As measured, unstrained LaPd2Si2 (I4/mmm) has a band gap of 0 eV (a metal, no gap). We ran WC on LaPd2Si2 [I4/mmm, #139] (lattice parameters set to LaMn2Si2 values) and found that its calculated band gap is 0.0 eV.

We ran DFT-LDA on a freestanding sheet of GeSb2S4 (remark: doubtful: the gap is so narrow that the bands may be crossed or inverted) and found that its calculated band gap is 0.1 eV.

We ran HSE on MgCuP [Pnma] (+2% biaxial strain in the (100) plane, other dimensions held) and found that its calculated band gap is 0.6 eV.

We ran HSE06@PBE on Ge4STe3 [Pm] (+2.25% biaxial strain in the (001) plane, other dimensions held) and found that its calculated band gap is 0.8 eV.

We ran GGA-PBE on Ba2HfZrO6 [P4/mmm, #123] and found that its calculated band gap is 3.3 eV.

When GeSi2 [I-4m2, #119] (biaxially strained by -1% in the (001) plane) is calculated with HSE, the calculated band gap is 1.0 eV.

We ran optB88-vdW on GeBiSbS4 [Cm] and found that its calculated band gap is 0.3 eV.

We ran GGA-PBE on InAl2GaS6 [R3] and found that its calculated band gap is 1.9 eV.